Simulation summary

| Formula | Symmetry | System | Theory | Remark | Result | measured |
|---|---|---|---|---|---|---|
| Ni3AuSn2 intermetallic | P6/mmm, #191 | - | N12 | - | atomic volume 16 Å³/atom | - |
| sodium calcium hafnium telluride (Na2CaHfTe4) | P2/m, #10 | -0.8% equibiaxial strain in (001) | GGA-PBEsol | - | atomic volume 29 Å³/atom | - |
| NaK2OCl | P4/mbm | - | GGA-PBEsol | - | CBM effective mass 0.39 mₑ | - |
| B2BaS5Sr | P1, #1 | - | r2SCAN+D4 | doubtful: it includes the strain energy of another functional's geometry | enthalpy of formation -1.4 eV/atom | - |
| Se5TeZr3 | P31m, #157 | in the unit cell of Ti3TeSe5 | HSE06+D3(BJ) | - | calculated VBM–CBM gap 0.0 eV | - |
| Te | P3121 | - | B1WC | - | atomic volume 33 Å³/atom | volume 33.77 Å³/atom (diffraction) |
| Bi3Br4S4Sb | P1, #1 | +2.4% equibiaxial strain in (100) | DFT-LDA | - | total energy per atom referenced to zero strain 5.322 meV/atom; average in-plane stress (tensile positive) 1.304 GPa | - |
| Nb3W5 intermetallic | P4/mmm, #123 | - | SCAN+rVV10 | - | electronic DOS in a window of about ±0.2 eV centered on the Fermi energy 0.465 states/eV per atom | - |